Calculated properties

tetragonal LiYB4H16 [P-42m] by DSH -> computed widest gap near the Fermi level 9.004 eV, computed gap between filled and empty levels 9.004 eV
trigonal Li2H6PtO6 [P-3] by HSE06+D3(BJ) -> computed widest gap near the Fermi level 4.446 eV, computed gap between filled and empty levels 4.446 eV
triclinic PbHfO3 [P-1], fluorine-for-oxygen substitution (next to 3 Hf), 1 in 18 by HSE06 -> computed widest gap near the Fermi level 3.151 eV, computed gap between filled and empty levels 0.000 eV [measured: undoped PbHfO3 (perovskite, Pbam): band gap 3.4 eV (optical measurement)]
orthorhombic ScVO4 [Cmcm] by GW (G₀W₀@PBEsol) -> computed widest gap near the Fermi level 5.402 eV, computed gap between filled and empty levels 5.402 eV [measured: ScVO4 (I41/amd): optical gap 3.49 eV (77 K, lowest band of the luminescence excitation spectrum)]
cubic SrSc2O4 [Fd-3m], neutral oxygen vacancy defect, 56-atom cell by r2SCANh -> computed widest gap near the Fermi level 3.337 eV, computed gap between filled and empty levels 1.510 eV
M-YTaO4 [C2/c] by mBJ -> computed widest gap near the Fermi level 5.344 eV, computed gap between filled and empty levels 5.344 eV [measured: band gap 5.0 eV (transmittance)]
Pb5CdSe3Te3 [P3m1], neutral Te vacancy (site 1 of 3), 36-atom cell by r²SCAN (remark: doubtful) -> computed widest gap near the Fermi level 0.390 eV
tetragonal Sn2TiO4 [P42/mbc] by revPBE0 -> computed widest gap near the Fermi level 2.711 eV, computed gap between filled and empty levels 2.711 eV [measured: band gap 1.5 eV (powder, surface photovoltage spectroscopy)]
Pb2SSe [Pmmm], neutral Pb vacancy (next to 4 S and 2 Se), 24-atom cell by HSE06 -> computed widest gap near the Fermi level 0.963 eV, computed gap between filled and empty levels 0.000 eV [measured: undoped PbS0.5Se0.5 (alloy, Fm-3m): band gap 0.33 eV (300 K)]
SnSb4Te7 [P-3m1], Ge substituting for Sb (site 1 of 2), 1 in 12 by HSE06 -> computed widest gap near the Fermi level 0.331 eV, computed gap between filled and empty levels 0.000 eV
rhombohedral Ca4NiO6 [R-3c], selenium-for-oxygen substitution, 1 in 24 by PBEsol (remark: doubtful: this method may have relaxed the cell to another structure than the given one) -> computed widest gap near the Fermi level 0.474 eV, computed gap between filled and empty levels 0.179 eV
rhombohedral MgTe [R-3m], neutral helium at an interstitial site, 28-atom cell by HSE06+D3(BJ) -> computed widest gap near the Fermi level 2.896 eV, computed gap between filled and empty levels 2.896 eV [measured: undoped MgTe (phase not stated): band gap 3.49 eV]
cotunnite HfO2 [Pnma], Sn substituting for Hf, 1 in 8 by HISS -> computed widest gap near the Fermi level 5.410 eV, computed gap between filled and empty levels 5.410 eV [measured: undoped HfO2 (phase not stated): band gap 5.78 eV]
orthorhombic InGa7P8 [Amm2] by MS1 -> computed widest gap near the Fermi level 1.930 eV, computed gap between filled and empty levels 1.930 eV
orthorhombic Pb4SSe2Te [Cmmm], neutral oxygen at an interstitial site, 32-atom cell by HSE06 -> computed widest gap near the Fermi level 0.771 eV, computed gap between filled and empty levels 0.771 eV
Pb2MoO5 [C2/m] by HSE06 -> computed widest gap near the Fermi level 4.072 eV, computed gap between filled and empty levels 4.072 eV [measured: band gap 4.25 eV (single crystal, optical absorption edge)]